Crystal, Symmetry, System, Method, Remark, Result, experiment
Al3As2Ga5Sb6, "Pm, no. 6", +0.8% uniaxial strain along [010], DFT (PBEsol), -, longest As–neighbour distance in the first coordination sphere 2.543 Å; average transverse strain -0.211 %, -
MoW2, "Fmmm, no. 69", -3% uniaxial strain along [100], EAM (force field), -, cell volume per atom 16 Å³/atom, -
Cs4LiFeBr8, P4/mmm, +4.5% biaxial strain in the (001) plane, DFT (PBEsol), -, calculated VBM–CBM gap 0.0 eV, -
ordered ZnS0.25Se0.75, "P3m1, no. 156", -, AM05, -, formation energy per atom -0.6 eV/atom, -
YInGeSiO7, P1, -1% biaxial strain in the (001) plane, PET-OMat-S+D3(BJ) (machine-learned potential), -, strain energy per atom 1.533 meV atom⁻¹; ⟨σ∥⟩ (tension positive) -1.908 GPa, -
Bi2FeO6Ru, "C2/m, no. 12", at 3 GPa, MACE-MPA-0 (machine-learned potential), -, cell volume per atom 13 Å³/atom, -
Cl2FeP2Ti2, "Cm, no. 8", -, PET-OMat-S (machine-learned potential), -, formation energy per atom -0.9 eV/atom, -
AuTlI4, P21/c, +0.5% biaxial strain in the (001) plane, rev-vdW-DF2, -, cell length a 8.293 Å; unit cell dimension b 4.881 Å; unit-cell edge length c 13.80 Å; calculated density 6.312 g/cm^3; mean distance to the closest neighbouring atom 2.804 Å; shortest bond length from I to its first coordination sphere 2.662 Å, -
cubic CsI3Sn, "Pm-3m, no. 221", "-2.4% biaxial strain in the (111) plane, other dimensions held", PET-MAD-S 1.6 (machine-learned potential), -, strain energy per atom 6.301 meV atom⁻¹; ⟨σ∥⟩ (tension positive) -0.925 GPa, -
Co6MnPt, "P4/mmm, no. 123", "+1.5% biaxial strain in the (100) plane, other dimensions held", DFT (PBEsol), "doubtful: the average over energy may be far from the value at the Fermi level itself, and can even change the other way", density of states within about 0.2 eV of the Fermi energy 1.603 states/eV per atom; spin polarisation in the vicinity of the Fermi level -21.42 %, -
CoPd, "Pm, no. 6", +4.5% shear strain between [001] and [010], DFT (PBEsol), -, mean distance to the closest neighbouring atom 2.505 Å; shortest bond length from Co to its first coordination sphere 2.433 Å; longest Co–neighbour distance in the first coordination sphere 2.810 Å, -
Al3IrNbRu4Ti, "Amm2, no. 38", -0.75% biaxial strain in the (100) plane, PET-OMAD-S (machine-learned potential), -, strain energy per atom 1.791 meV atom⁻¹; ⟨σ∥⟩ (tension positive) -2.798 GPa, -
Mg3CdS4, P-43m, -3% biaxial strain in the (111) plane, DFT (PBEsol), -, cell length a 5.629 Å; calculated density 2.925 g/cm^3; mean distance to the closest neighbouring atom 2.424 Å; shortest bond length from Mg to its first coordination sphere 2.413 Å; longest Mg–neighbour distance in the first coordination sphere 2.435 Å; out-of-plane strain ε⊥ for the (111) orientation 2.582 %, -
AlAsNSb, "R3m, no. 160", -, rSCAN, -, cell volume per atom 21 Å³/atom, -
MgO6Si2Zn, "C2/c, no. 15", +1.5% shear strain between [100] and [010], HSE06+D3(BJ), doubtful: the cell may not be fully relaxed, calculated VBM–CBM gap 6.0 eV, -
AlCo4CuSe8, "F-43m, no. 216", -, PBE0, -, calculated lowest direct band-gap energy E_dir 2.382 eV, -
AsFe, "P63/mmc, no. 194", on the lattice of FeSb, DFT (PBEsol), -, softest optical mode frequency at q = 0 (negative if unstable) 47.49 1/cm, -
ScBN2, P-3m1, -, rVV10, -, softest optical mode frequency at q = 0 (negative if unstable) -88.32 1/cm, -
orthorhombic SiSe2, Ibam, +3% biaxial strain in the (100) plane, r²SCAN+D3(BJ), without LO-TO splitting, highest phonon wavenumber at q = 0 (without LO–TO splitting) 497 1/cm, "unstrained SiSe2 (bulk chain structure of edge-sharing tetrahedra, Ibam): highest zone-centre phonon = 515 cm⁻¹ (Raman)"
ordered Hf0.5Zr0.5C, "R-3m, no. 166", -1% biaxial strain in the (0001) plane, PET-MAD-S 1.6 (machine-learned potential), -, softest optical mode frequency at q = 0 (negative if unstable) 139.8 1/cm, -
BiGeSb3Se7, "P3m1, no. 156", -, PET-OMAD-S (machine-learned potential), doubtful: it includes the strain energy of another functional's geometry, formation energy per atom -0.3 eV/atom, -
La3NPb, "Pm-3m, no. 221", at 1 GPa, PBE+D3, without LO-TO splitting, highest phonon wavenumber at q = 0 (without LO–TO splitting) 320 1/cm, -
CoNbSi2, "P4/mmm, no. 123", -, DFT (PBEsol), -, cell volume per atom 13 Å³/atom, -
SrPbHf2O6, Amm2, "-2.4% uniaxial strain along [010], other dimensions held", HSE06@PBE, -, calculated lowest direct band-gap energy E_dir 4.617 eV, -